First-principles data

| crystal | space group | functional | remark | formation energy [eV per atom] | experiment |
|---|---|---|---|---|---|
| MnP-type RhGe | - | vdW-DF-cx | doubtful: it includes the strain energy of another functional's geometry | -0.55 | formation enthalpy = -113.8 kJ/mol (direct synthesis calorimetry) |
| In2Sc4AlN7 | Imm2, #44 | revPBE | doubtful: it includes the strain energy of another functional's geometry | -1.17 | - |
| Mg2ZnAl2Si3N8 | Pm, #6 | SevenNet-l3i5 (machine-learned potential) | - | -1.03 | - |
| ZrRe2 | P63/mmc | revTPSS | doubtful: it includes the strain energy of another functional's geometry | -0.34 | - |
| Na2TaNbO6 | C2, #5 | BLYP | - | -2.74 | - |
| WMo3S8 | Pm, #6 | SevenNet-l3i5+D3(BJ) (machine-learned potential) | - | -1.01 | - |
| WHfS4 | Pmma | PBE+D3(BJ) | - | -1.11 | - |
| Fe3Ni3Au2 | P2/m, #10 | DFT (LDA) | - | 0.16 | - |
| ZrSn3S8 | C2/m | rev-vdW-DF2 | - | -0.77 | - |
| B20 NiSi | - | SevenNet-l3i5 (machine-learned potential) | - | -0.44 | NiSi (Pnma): formation enthalpy = -85.9 kJ/mol, or -0.445 eV/atom |
| Sr3P4 | Fdd2, #43 | LAK | doubtful: it includes the strain energy of another functional's geometry | -1.10 | - |
| InAlGa3Sb5 | Pm | DFT-r2SCAN | doubtful: it includes the strain energy of another functional's geometry | -0.22 | - |